kesterite Ag<sub>2</sub>ZnSiS<sub>4</sub> / r²SCAN / formation energy -0.61 eV per atom
La<sub>8</sub>Ta<sub>6</sub>SiTeO<sub>32</sub>(100) surface in P1, triclinic / r²SCAN / surface energy 0.85 J/m²
KNb<sub>8</sub>O<sub>14</sub>(011) surface in P2/m, monoclinic / the study of adsorption in HSE06 (starting from r2SCAN's structures) / adsorption energy of CO by HSE06 -0.93 eV
Ag<sub>7</sub>PSe<sub>6</sub> argyrodite / r²SCAN / density 6.59 g/cm³ / energy above competing phases -19 meV/atom / cohesive energy 2.93 eV/atom
BiSe (bismuth monoselenide) in R3m, rhombohedral / DFT-LDA / volume 27.7 Å³ per atom; vs experiment: BiSe (Fm-3m): volume 26.87 Å³/atom (diffraction)
VSbO<sub>5</sub> in P2<sub>1</sub>/c, monoclinic / HSE / theoretical band gap 2.58 eV
BaGe<sub>4</sub>O<sub>9</sub> (barium tetragermanate) in C2, monoclinic, no spin / r²SCAN / theoretical least direct gap 3.71 eV
La<sub>3</sub>Ge<sub>2</sub> in R-3, rhombohedral / r²SCAN (remark: the magnetic order is undecided) / magnetic moment 0.17 μB per atom
GaTe (gallium telluride) in R3m, rhombohedral / HSE / theoretical least direct gap 1.43 eV / theoretical band gap with spin-orbit coupling 0.87 eV; vs experiment: GaTe (P63/mmc): smallest direct gap 1.45 eV (film, optical transmission); GaTe (monoclinic, C2/m): band gap 1.8 eV (direct)
K<sub>3</sub>Cu<sub>3</sub>P<sub>2</sub> in R-3m, rhombohedral / HSE / theoretical band gap 2.09 eV
MgMn<sub>3</sub>Mo<sub>4</sub>O<sub>16</sub> in Cm, monoclinic / r2SCAN+U / magnetic moment 0.00 μB per atom
Sc<sub>8</sub>Ti<sub>31</sub>RuN<sub>40</sub> in P4/m, tetragonal, neutral v<sub>N</sub> defect / r²SCAN / change of the net moment by a vacancy 0.00 μB